Q: What does GGA-PBEsol give for rutile TiO2 with 1 Zr for Ti in 8 formula units ((001) film at -2% biaxial strain, space group C2/m, the ideal rutile cell's axes a ≤ b) (remark: not checked against measurements)?
A: The length of lattice vector a is 4.542 angstrom, the b-axis length is 4.542 angstrom, the lattice constant c is 3.021 angstrom, the Vf.u. is 31.15 Å^3 and the max(abs(α − 90°), abs(β − 90°), abs(γ − 90°)) is 0.8 deg.

Q: What does GGA-PBEsol give for Pca2₁ ZrO2 with 6.25% La on cation sites and compensating vacancies on 1.56% of O sites, dopants filling adjacent cation planes perpendicular to the b axis in turn (fully relaxed Zr30La2O63 supercell) (remark: not checked against measurements)?
A: The unit-cell dimension a is 5.285 angstrom, the b-axis lattice constant is 5.079 angstrom and the c is 5.112 angstrom.

Q: What does LDA give for wurtzite ZnO with Ca on 25% of the cation sites ((0001) film at 0% biaxial strain, one quasi-random Zn36Ca12O48 cell) (remark: not checked against measurements)?
A: The unit-cell dimension a is 3.324 angstrom and the c is 5.163 angstrom.

Task: estimate the r²SCAN result for vacancy-compensated, anion-doped Pca2₁ Hf0.5Zr0.5O2 with N on 3.12% of anion sites and 1.56% of O sites empty ((001) film, +2% biaxial strain, one Hf16Zr16O61N2 SQS) (remark: not checked against measurements).
Answer: unit-cell dimension a 5.368 angstrom, b-axis lattice constant 5.154 angstrom and c 5.039 angstrom

Task: estimate the r²SCAN result for polar o-ZrO2 co-doped on the cation sublattice with Y (3.12%) and Ta (3.12%) (fully relaxed, single Zr30YTaO64 SQS) (remark: not checked against measurements).
Answer: unit-cell dimension a 5.290 angstrom, b-axis lattice constant 5.076 angstrom and c 5.102 angstrom

Q: What does r²SCAN+rVV10 give for layered hexagonal (held flat) GaN with Sc on 16.7% of the cation sites (clamped to the wurtzite phase's (0001) plane at -2% biaxial strain, one quasi-random Ga40Sc8N48 cell) (remark: not checked against measurements)?
A: The unit-cell dimension a is 3.170 angstrom and the c is 5.278 angstrom.

Q: What does GGA-PBEsol give for the rock-salt phase of MgO ((111)-oriented film under -1% biaxial strain, space group R-3m, pseudocubic setting with a ≤ b ≤ c) (remark: not checked against measurements)?
A: The length of lattice vector a is 4.188 angstrom, the b-axis length is 4.188 angstrom, the lattice constant c is 4.188 angstrom, the Vf.u. is 18.36 Å^3 and the max(abs(α − 90°), abs(β − 90°), abs(γ − 90°)) is 0.5 deg.

Q: What does r²SCAN+rVV10 give for Fe-substituted wurtzite GaN (25% cation-site substitution) (fully relaxed, single Ga36Fe12N48 SQS) (remark: not checked against measurements; an electronic state is unsure)?
A: The unit-cell dimension a is 3.194 angstrom and the c is 5.184 angstrom.

Task: estimate the r²SCAN result for Cd-doped rocksalt ZnO with 25% of the cation sites substituted (fully relaxed, single Zn36Cd12O48 SQS) (remark: not checked against measurements).
Answer: unit-cell dimension a 4.392 angstrom

Q: What does r²SCAN give for cubic Ni2CuSb in #225 (remark: the lattice has imaginary phonons at 295 K in one or more functionals)?
A: The length of lattice vector a is 5.924 angstrom.

Task: estimate the LDA result for polar orthorhombic (Pca21) HfO2 with Sc on 6.25% of the cation sites, compensating vacancies on 1.56% of the O sites and uncompensated vacancies on 1.56% of the O sites (stress-free, one quasi-random Hf30Sc2O62 cell) (remark: not checked against measurements).
Answer: unit-cell dimension a 5.171 angstrom, b-axis lattice constant 4.972 angstrom and c 5.001 angstrom

Task: estimate the LDA result for ferroelectric orthorhombic (Pca2_1) Hf0.5Zr0.5O2 with 6.25% uncompensated oxygen vacancies (per O site) (fully relaxed, single Hf16Zr16O60 SQS) (remark: not checked against measurements).
Answer: unit-cell dimension a 5.195 angstrom, b-axis lattice constant 5.000 angstrom and c 4.963 angstrom

Task: estimate the GGA-PBEsol result for anatase TiO2 with 2 Er for Ti and 1 O vacancy in 8 formula units (lowest arrangement found, stress-free, space group P1, the ideal anatase cell's axes a ≤ b) (remark: not checked against measurements; the anatase cell is probably only metastable; the anatase cell is partly reconstructed).
Answer: length of lattice vector a 3.617 angstrom, b-axis length 3.814 angstrom, lattice constant c 10.506 angstrom, Vf.u. 36.06 Å^3 and max(abs(α − 90°), abs(β − 90°), abs(γ − 90°)) 4.9 deg

Q: What does LDA give for Mg-doped layered hexagonal ZnO (8.33% of cation sites, layers held flat) (fully relaxed, single Zn44Mg4O48 SQS) (remark: not checked against measurements)?
A: The unit-cell dimension a is 3.379 angstrom and the c is 4.394 angstrom.

Task: estimate the LDA result for Hf-doped rutile TiO2 (1 Hf replacing Ti in 8 formula units) ((110) film at +2% biaxial strain, space group Cm, the ideal rutile cell's axes a ≤ b) (remark: not checked against measurements; for one orientation of the dopants; its symmetry isn't settled).
Answer: length of lattice vector a 4.608 angstrom, b-axis length 4.608 angstrom, lattice constant c 3.015 angstrom, Vf.u. 31.98 Å^3 and max(abs(α − 90°), abs(β − 90°), abs(γ − 90°)) 2.2 deg

Q: What does r²SCAN give for trigonal SrGa2H2 in #164?
A: The length of lattice vector a is 4.377 angstrom and the lattice constant c is 4.724 angstrom.
Measurements on it find a = 4.393, c = 4.699 Å.

Task: estimate the GGA-PBEsol result for the polar Pca2₁ phase of Hf0.5Zr0.5O2 with 6.25 cat.% La and compensating vacancies on 1.56% of O sites ((111) film, -2% biaxial strain, one Hf15Zr15La2O63 SQS) (remark: not checked against measurements).
Answer: unit-cell dimension a 5.224 angstrom, b-axis lattice constant 5.038 angstrom and c 5.091 angstrom

Q: What does r²SCAN+rVV10 give for lanthanum-doped zinc blende Ga0.75Sc0.25N, 12.5 at.% on the cation sublattice (fully relaxed, single Ga30Sc12La6N48 SQS) (remark: not checked against measurements)?
A: The unit-cell dimension a is 4.708 angstrom.

Task: estimate the GGA-PBEsol result for Mg+Sn co-substituted AlN in the zinc blende structure (cation site fractions: Mg 12.5%, Sn 12.5%) (fully relaxed, single Al36Mg6Sn6N48 SQS) (remark: not checked against measurements).
Answer: unit-cell dimension a 4.483 angstrom

Q: What does LDA give for rock salt Al0.67Sc0.33N with Be on 2.08% of the cation sites and O on 2.08% of the anion sites (stress-free, one quasi-random Al31Sc16BeN47O cell) (remark: not checked against measurements)?
A: The unit-cell dimension a is 4.174 angstrom.

Q: What does LDA give for planar-constrained hexagonal h-Al0.75Sc0.25N doped with Hf on 12.5% of cation sites and charge-balanced by 4.17% cation vacancies (fully relaxed, single Al28Sc12Hf6N48 SQS) (remark: not checked against measurements)?
A: The unit-cell dimension a is 3.432 angstrom and the c is 4.290 angstrom.

Task: estimate the r²SCAN result for layered hexagonal ZnO with buckling suppressed by constraint (pinned to the wurtzite polymorph's (0001) surface mesh, biaxial in-plane strain of +3%) (remark: not checked against measurements).
Answer: unit-cell dimension a 3.333 angstrom and c 4.643 angstrom

Q: What does LDA give for Sc-doped layered hexagonal GaN (8.33% of cation sites, layers held flat) (in-plane cell vectors of the wurtzite phase's (0001) plane scaled by -1% biaxial strain, one special quasi-random Ga44Sc4N48 cell) (remark: not checked against measurements)?
A: The unit-cell dimension a is 3.148 angstrom and the c is 5.090 angstrom.

Task: estimate the LDA result for rutile TiO2 with 2 Sc for Ti and 1 O vacancy in 16 formula units (lowest arrangement found, stress-free, space group P1, the ideal rutile cell's axes a ≤ b) (remark: not checked against measurements; the rutile cell can't hold a distortion that may lower it).
Answer: length of lattice vector a 4.567 angstrom, b-axis length 4.576 angstrom, lattice constant c 2.967 angstrom, Vf.u. 30.99 Å^3 and max(abs(α − 90°), abs(β − 90°), abs(γ − 90°)) 1.6 deg

Q: What does GGA-PBEsol give for B33 ZrAl (lattice constants a < c < b)?
A: The length of lattice vector a is 3.322 angstrom, the cell length b is 10.852 angstrom and the lattice constant c is 4.261 angstrom.
In the lab, ZrAl (Cmcm) shows a = 3.359, b = 10.887, c = 4.274 Å (polycrystal, X-ray powder films, on the paper's own axes).

Task: estimate the r²SCAN+rVV10 result for layered hexagonal (held flat) AlN with Dy on 33.3% of the cation sites (stress-free, one quasi-random Al32Dy16N48 cell) (remark: not checked against measurements).
Answer: unit-cell dimension a 3.518 angstrom and c 4.582 angstrom

Q: What does r²SCAN give for Sc-doped rocksalt GaN with 58.3% of the cation sites substituted (fully relaxed, single Sc28Ga20N48 SQS)?
A: The unit-cell dimension a is 4.394 angstrom.

Q: What does r²SCAN give for rock salt AlN with Zn on 12.5% of the cation sites and Mo on 4.17% of the cation sites (stress-free, one quasi-random Al40Zn6Mo2N48 cell) (remark: not checked against measurements)?
A: The unit-cell dimension a is 4.098 angstrom.

Q: What does r²SCAN+rVV10 give for Cd-substituted wurtzite ZnS (25% cation-site substitution) (fully relaxed, single Zn36Cd12S48 SQS) (remark: not checked against measurements)?
A: The unit-cell dimension a is 3.877 angstrom and the c is 6.347 angstrom.

Q: What does r²SCAN give for Ca,O-codoped wurtzite AlN with 8.33% of the cation sites occupied by Ca and 8.33% of the anion sites by O (fully relaxed, single Al44Ca4N44O4 SQS) (remark: not checked against measurements)?
A: The unit-cell dimension a is 3.161 angstrom and the c is 5.008 angstrom.

Task: estimate the r²SCAN result for LiCu2P2 in I4/mmm.
Answer: length of lattice vector a 3.857 angstrom and lattice constant c 9.489 angstrom
Experimentally, it has a = 3.887, c = 9.55 Å (diffraction).

Q: What does LDA give for Gd-substituted wurtzite GaN (16.7% cation-site substitution) ((0001) film, +1% biaxial strain, one Ga40Gd8N48 SQS) (remark: not checked against measurements)?
A: The unit-cell dimension a is 3.295 angstrom and the c is 5.180 angstrom.